Computed values

formula; symmetry; theory; result; experiment
Zn₄S₃Se; #156; PBEsol; "elastic constant C33 140.2 GPa; elastic constant C44 27.79 GPa; Poisson's ratio (Hill average) 0.309; longitudinal speed of sound in a polycrystal 5.108 km/s; transverse speed of sound in a polycrystal 2.687 km/s; elastic Debye temperature 329.7 K"; -
GaIn₃Se₄; #156; r²SCAN+D3(BJ); "elastic constant C33 31.33 GPa; elastic constant C44 9.40 GPa; Poisson's ratio (Hill average) 0.256"; -
BiMgKH₆; #156; r²SCAN; "elastic constant C33 23.29 GPa; elastic constant C44 6.61 GPa; Poisson's ratio (Hill average) 0.230; longitudinal speed of sound in a polycrystal 2.443 km/s; transverse speed of sound in a polycrystal 1.447 km/s; elastic Debye temperature 189.1 K"; -
InAl₂As₂Bi; #156; PBEsol; "elastic constant C33 94.63 GPa; elastic constant C44 14.39 GPa; Poisson's ratio (Hill average) 0.335; longitudinal speed of sound in a polycrystal 3.746 km/s; transverse speed of sound in a polycrystal 1.864 km/s; elastic Debye temperature 207.0 K"; -
paraelectric lithium niobate; -; PBEsol; "elastic constant C33 267.8 GPa; elastic constant C44 101.2 GPa"; -
AlB2-type TiB2; P6/mmm; PBEsol; "elastic constant C33 474.5 GPa; elastic constant C44 275.7 GPa; Poisson's ratio (Hill average) 0.119; longitudinal speed of sound in a polycrystal 11.68 km/s; transverse speed of sound in a polycrystal 7.681 km/s; elastic Debye temperature 1233 K"; C33 = 440 GPa (single crystal), C44 = 260 GPa (single crystal, dynamic resonance), Poisson's ratio = 0.11 (polycrystal), longitudinal speed of sound = 11.23 km/s (ceramic, hot pressed, 98.9% TiB2, 1% void fraction), transverse speed of sound = 7.53 km/s (polycrystal, 293 K, evaluation of measured elastic moduli), Debye temperature = 1010 K
trigonal magnesium arsenide; -; PBEsol+SOC; "elastic constant C33 93.68 GPa; elastic constant C44 27.26 GPa; Poisson's ratio (Hill average) 0.300; longitudinal speed of sound in a polycrystal 5.078 km/s; transverse speed of sound in a polycrystal 2.713 km/s; elastic Debye temperature 327.1 K"; -
NbScN₂Br₂; #187; rev-vdW-DF2; "elastic constant C33 41.87 GPa; elastic constant C44 14.54 GPa"; -